DFT results

- YNi2B2C [I4/mmm]: LAK bulk modulus 180 GPa [expt.: bulk modulus = 201.6 GPa (single crystal, 77 K, from ultrasonic single-crystal elastic constants)]
- Ta4AlC3 MAX phase: rVV10 bulk modulus 231 GPa [expt.: bulk modulus = 261 GPa (powder, anvil cell compression)]